DFT results

Ba2AlF7 (P42/m)
functional: r2SCAN
calculated direct gap E_g^dir: 7.54 eV

anti-Ruddlesden-Popper Ba4Sb2O
functional: HSE06
calculated direct gap E_g^dir: 1.16 eV

KSrAs (P4/nmm)
functional: r2SCAN
calculated direct gap E_g^dir: 1.43 eV

KCuCoS2 (I-4m2)
functional: r2SCAN
calculated direct gap E_g^dir: 0.97 eV

cubic lithium antimonide
functional: HSE06
calculated direct gap E_g^dir: 3.03 eV
experimental value: Li3Sb (Fm-3m): smallest direct gap 3.1 eV (film, optical)

sodium ferrite (I-42d)
functional: r2SCAN
calculated direct gap E_g^dir: 2.78 eV

zinc-blende manganese selenide
functional: HSE06
calculated direct gap E_g^dir: 3.30 eV
density: 4.32 g/cc
experimental value: MnSe (F-43m): band gap 3.4 eV (film); MnSe (cubic, Fm-3m): density 5.35 g/cm³

NdZnPO (R-3m)
functional: HSE06
remark: 4f levels left out
calculated direct gap E_g^dir: 1.94 eV

RbFe2F6 (P42/mmc)
functional: r²SCAN+U
calculated direct gap E_g^dir: 0.98 eV

Ba2FeF6 (I4/mmm)
functional: r²SCAN+U
calculated direct gap E_g^dir: 3.64 eV

ZnTh(BO3)2 (P-4n2)
functional: HSE06
calculated direct gap E_g^dir: 5.91 eV

BaSrB2O5 (P4/nbm)
functional: HSE06
calculated direct gap E_g^dir: 6.13 eV

BaCaAlF7 (P-421m)
functional: HSE06
calculated direct gap E_g^dir: 7.96 eV